Crystal; Symmetry; System; Theory; Result; measured
orthorhombic BaSrCo2Ga2Sn4; Amm2; at the lattice parameters of BaSrPt2Ga2Sn4; DFT (PBEsol); density of states within about 0.2 eV of the Fermi level 0.693 states/eV per atom; -
orthorhombic TaNb2Cr2Mo; Cmmm; ε_biax = -2.4% in the (010) plane; r2SCAN meta-GGA; "density of states within about 0.2 eV of the Fermi level 0.739 states/eV per atom; energy relative to the unstrained cell 20.29 meV/atom; mean in-plane stress, positive in tension -9.488 GPa"; -
tetragonal Ga2SbSe; P4/mmm; -; HSE06 hybrid DFT; "density of states within about 0.2 eV of the Fermi level 0.285 states/eV per atom; shear modulus (Hill average) 35.73 GPa; Young's modulus (Hill average) 90.72 GPa; elastic constant C11 120.6 GPa; elastic constant C12 60.46 GPa; elastic constant C13 29.58 GPa"; -
orthorhombic NiCu2Sn; Amm2; -; SOGGA; density of states within about 0.2 eV of the Fermi level 0.430 states/eV per atom; -
rhombohedral Ba2Ni2In; R-3m; at a pressure of 1 GPa; DFT-LDA; density of states within about 0.2 eV of the Fermi level 0.778 states/eV per atom; -
tetragonal Co2HfSi2; I4/mmm; +2% biaxial strain parallel to (110), zero out-of-plane strain; HSE06 hybrid DFT; "density of states within about 0.2 eV of the Fermi level 0.295 states/eV per atom; energy relative to the unstrained cell 15.91 meV/atom; mean in-plane stress, positive in tension 9.412 GPa"; -
CaIrAs; P-6m2; -; DFT (PBEsol); "density of states within about 0.2 eV of the Fermi level 0.628 states/eV per atom; mean Fermi velocity 5.226 10⁵ m/s; Drude plasma energy (mean over directions) 5.660 eV; Drude plasma energy (in the basal plane) 6.657 eV; Drude plasma energy (along c) 2.729 eV; resistivity times mean free path, ρλ (mean over directions) 10.32 10⁻¹⁶ Ω m²"; -
YPd5Si; P4/mmm; -; OFR2; density of states within about 0.2 eV of the Fermi level 0.146 states/eV per atom; -
Mg3Sc3Rh2; P-62m; -; r2SCAN+rVV10; density of states within about 0.2 eV of the Fermi level 0.596 states/eV per atom; -
orthorhombic W2Co; Cmmm; -; r2SCAN meta-GGA; density of states within about 0.2 eV of the Fermi level 0.874 states/eV per atom; -
rhombohedral PdPtH6; R-3; ε_biax = -1.6% in the (10-10) plane; r2SCAN meta-GGA; "density of states within about 0.2 eV of the Fermi level 0.126 states/eV per atom; energy relative to the unstrained cell 1.026 meV/atom; mean in-plane stress, positive in tension -1.256 GPa"; -
tetragonal Zr4MoPd; P4/mmm; -; r2SCAN+SOC; density of states within about 0.2 eV of the Fermi level 1.165 states/eV per atom; -
SrAg2P; I-4m2; -; optB88-vdW; "density of states within about 0.2 eV of the Fermi level 0.572 states/eV per atom; mean Fermi velocity 3.515 10⁵ m/s"; -
PdCoO2 delafossite; -; +1.2% [11-20]/[0001] shear strain; r2SCAN meta-GGA; "density of states within about 0.2 eV of the Fermi level 0.127 states/eV per atom; Drude plasma energy (mean over directions) 3.763 eV; resistivity times mean free path, ρλ (mean over directions) 23.32 10⁻¹⁶ Ω m²; energy relative to the unstrained cell 0.282 meV/atom; shear stress 0.736 GPa"; PdCoO2 (R-3m): plasma energy 0.285 eV (along c, at room temperature, from a fit to reflectance spectra, on a single crystal)
orthorhombic NbVFe; Imma; ε_biax = +1.2% in the (010) plane; HSE06 hybrid DFT; "density of states within about 0.2 eV of the Fermi level 0.517 states/eV per atom; energy relative to the unstrained cell 5.551 meV/atom; mean in-plane stress, positive in tension 5.316 GPa"; -
rhombohedral Hf2AsP; R3m; -; HSE12s; density of states within about 0.2 eV of the Fermi level 0.095 states/eV per atom; -